First-principles data

1. CaCuO3 (Pm-3m): DFT-r2SCAN ΔEf -1.49 eV/atom
2. Al2Ge2O7 (C2/m): DFT-HSE06 ΔEf -2.26 eV/atom
3. RbGeSiH (P3m1): DFT-r2SCAN ΔEf -0.17 eV/atom
4. orthorhombic perovskite MgTiO3: r²SCAN+U ΔEf -3.17 eV/atom; vs measured: MgTiO3 (R-3): formation enthalpy = -1570 kJ/mol (298 K, Kubaschewski's thermochemical tables)
5. Tl4BSe2SCl (Cm): DFT-r2SCAN ΔEf -0.57 eV/atom
6. W9Al2Si (P42/mmc): DFT-r2SCAN ΔEf -0.08 eV/atom
7. CaTaO2N (Cc): DFT-r2SCAN ΔEf -2.61 eV/atom
8. Cu2GeTe3 (Imm2): r²SCAN+rVV10 ΔEf -0.10 eV/atom; vs measured: Cu2GeTe3 (phase not stated): formation enthalpy = -92 kJ/mol (298 K, EMF)
9. AgMoO2(AsO4) (Pbca): DFT-r2SCAN ΔEf -1.43 eV/atom
10. ScInS2 (P63/mmc): DFT-r2SCAN ΔEf -1.51 eV/atom
11. Tm2AgIn (P4/mmm): DFT-r2SCAN ΔEf -0.47 eV/atom
12. Li2MnZr2Br12 (P-31m): r²SCAN+rVV10 ΔEf -1.53 eV/atom
13. AuGa5 (I4/mcm): DFT-PBEsol ΔEf -0.07 eV/atom
14. zinc-blende AlN: r²SCAN+rVV10 ΔEf -1.65 eV/atom; vs measured: AlN (P63mc): formation enthalpy = -76.5 kcal/mol (298 K)
15. BaPtN (Cmcm): DFT-r2SCAN ΔEf -0.63 eV/atom
16. Cs3PO4 (I-42m): DFT-r2SCAN ΔEf -2.27 eV/atom; vs measured: Cs3PO4 (Pnma): formation enthalpy = -1909 kJ/mol (298 K)
17. VH2BO5 (P1): DFT-r2SCAN ΔEf -1.99 eV/atom
18. CuH (Fm-3m): DFT-r2SCAN ΔEf 0.25 eV/atom; vs measured: CuH (P63mc): formation enthalpy = 5.1 kcal/mol (298 K)
19. Ti2CuH2 (I4/mmm): DFT-r2SCAN ΔEf -0.33 eV/atom
20. double perovskite Sr2CoNbO6 (Fm-3m): r²SCAN+U ΔEf -2.80 eV/atom
21. Hg3ZrS2Cl6 (P21/c): HSE06+D3 ΔEf -1.19 eV/atom
22. ZnGa3Sb3Te (Pmm2): DFT-r2SCAN ΔEf -0.29 eV/atom
23. Si2B3ON5 (Cm): DFT-r2SCAN ΔEf -1.51 eV/atom
24. K3Be2F7 (P21212), without spin polarization: r²SCAN+rVV10 ΔEf -3.34 eV/atom